Calculated properties

mTASK predicts that Cd2STe3Zn2 in Cmm2 has a calculated bandgap of 2.1 eV.

DFT-LDA gives the (11-20) surface plane of CdS2Te2Zn3 in P3m1 (slab thickness = 6.2 Å) an electron affinity χ of 4.1 eV.

TM predicts that Co2Cu9Sb in P-3m1 (remark: not the ground state) has a spin polarisation in the vicinity of the Fermi level of -34.52 % and a highest spin magnetic moment among all atomic sites of 1.750 μ_B.

r²SCAN predicts that the (010) surface of MoCoNi2Si5 in Imm2 (3.8 Å film) has a calculated bandgap of 0.0 eV.

r²SCAN predicts that the (100) surface plane of Co2NiSi2Ti in Pmn2_1 (slab thickness = 7.2 Å) has a work function φ of 4.7 eV.

HSE gives a neutral Ta vacancy in Ta2Nb5 in C2/m (28-atom cell, Nb-rich) (remark: doubtful: it includes the strain energy of another functional's geometry) a ΔEf of 3.3 eV.

HSE predicts that the (100) surface plane of Zn3Zr2 in P4/mbm (slab thickness = 12.9 Å) has a calculated bandgap of 0.0 eV.

rVV10 predicts that an ultrathin sheet of ilmenite-type O3SnTi (layer number N = 1) has an ionization potential (IP) of 5.5 eV.

PET-MAD-S 1.6 (machine-learned potential) gives silver at the indium position in Ca2InZn3 in Cm (1 of 4 replaced) an energy of substitution of 0.4 eV.

r²SCAN predicts that neutral oxygen at an interstitial site in ordered W0.75Mo0.25 in P4/mmm (32-atom host supercell) has a greatest distance moved by any host atom of 0.224 angstrom.

PET-OMAD-S (machine-learned potential) gives Cd2MgS5Zn2 in Imm2 a Hill shear modulus of 22.02 GPa, a modulus of elasticity (Hill average) of 59.35 GPa, a νH of 0.348, a longitudinal sound speed in the polycrystalline material of 4.809 km s⁻¹, a vt (polycrystal) of 2.323 km s⁻¹ and a Debye temperature ΘD from the average sound velocity of 277.5 K.

GGA-PBEsol predicts that zinc at the aluminum position (site 1 of 2) in Al2InN4Sc in Pmm2 (1 of 8 replaced) has an energy of substitution of 3.8 eV.

r²SCAN gives a neutral zinc monovacancy (site 1 of 4) in CdMg2O7Zn4 in R3m (42-atom simulation cell, with respect to the elemental phases) a ΔEf of 6.3 eV.

r²SCAN+rVV10 predicts that an ultrathin sheet of SSeSn in C2/c (layer number N = 1) has a harmonic mean of the directional hole effective masses of 0.627 m0.

BLYP predicts that CoSi3Zr3 in C2/m has a N(E) within ~0.4 eV of EF of 0.564 states/eV per atom.

HSE gives the (100) surface of InAlS2 in I4/mcm (3.9 Å film) an ionization potential (IP) of 6.0 eV.

r²SCAN gives the (110) surface plane of B1 zinc monoxide (slab thickness = 6.0 Å) a surface energy σ of 1.7 J/m².

r²SCAN gives CsH2N in P1 a calculated largest energy gap near the Fermi level of 2.325 eV and a calculated E_gap (HOMO-LUMO) of 2.325 eV.

PBEsol+DMFT gives MgMnZn6 in Amm2 a highest long-lived on-site d-electron moment in the paramagnetic (PM) phase of 2.658 μ_B and a maximum instantaneous local moment of a d shell of 2.969 μ_B.

GGA-PBEsol predicts that antimony at the silver position in chalcopyrite silver selenogallate (1 of 8 replaced) has a calculated largest energy gap near the Fermi level of 0.442 eV and a calculated E_gap (HOMO-LUMO) of 0.000 eV. In experiments on undoped AgGaSe2 (I-42d), the band gap is 1.7 eV (optical absorption edge).

rev-vdW-DF2 gives Se4Ti3 in P6_3/m a N(E) within ~0.4 eV of EF of 0.622 states/eV per atom.

HISS predicts that Ge6Ni6Y in P6/mmm has a N(E) within ~0.4 eV of EF of 0.299 states/eV per atom.

HSE predicts that Au2K2Te4Zr in C222 has a calculated bandgap of 1.7 eV.

SevenNet-l3i5 (machine-learned potential) gives the neutral germanium self-interstitial in GeNb2Sb2Si in P-4m2 (24-atom simulation cell, with respect to the elemental phases) a ΔEf of 2.8 eV.

HSE gives the (100) surface plane of Cl5CsPb2 in Immm (slab thickness = 6.5 Å) a calculated bandgap of 4.0 eV. In experiments on Cl5CsPb2 (I4/mcm), the optical gap is 4.27 eV (from a direct Tauc plot, at an unstated temperature, by optical absorption, on a thin single-crystal plate).

HSE predicts that AuCsO in I4/mmm has a Hill shear modulus of 9.33 GPa, a modulus of elasticity (Hill average) of 24.78 GPa, a single-crystal elastic constant C11 of 41.88 GPa, a single-crystal elastic constant C12 of 16.23 GPa, a single-crystal elastic constant C13 of 14.74 GPa and a single-crystal elastic constant C33 of 41.72 GPa.

N12 predicts that niobium at the titanium position in AlNTi2 MAX phase (1 of 16 replaced) has a N(E) within ~0.4 eV of EF of 0.461 states/eV per atom.

rev-vdW-DF2 gives the (010) surface of SnHg3Se4 in Pmn21 (15.0 Å film) an electron affinity χ of 3.8 eV.

M05 predicts that Ga9NAs8 in P31m has a calculated largest energy gap near the Fermi level of 1.254 eV and a calculated E_gap (HOMO-LUMO) of 1.254 eV.

rev-vdW-DF2 gives the (110) surface plane of ordered W0.5Mo0.5Pt2 in P4/mmm (slab thickness = 5.8 Å) a work function φ of 5.4 eV.

MACE-MPA-0 (machine-learned potential) gives neutral boron at an interstitial site in NOSc2 in R-3m (28-atom simulation cell, with respect to the elemental phases) a ΔEf of 4.1 eV.

HSEsol gives the (10-10) surface plane of baria (BaO) in P6_3/mmc (slab thickness = 15.6 Å) an electron affinity χ of 0.9 eV. When BaO (Fm-3m) is measured, the electron affinity is 0.6 eV (approximate, oxide cathode, photoemission and absorption thresholds).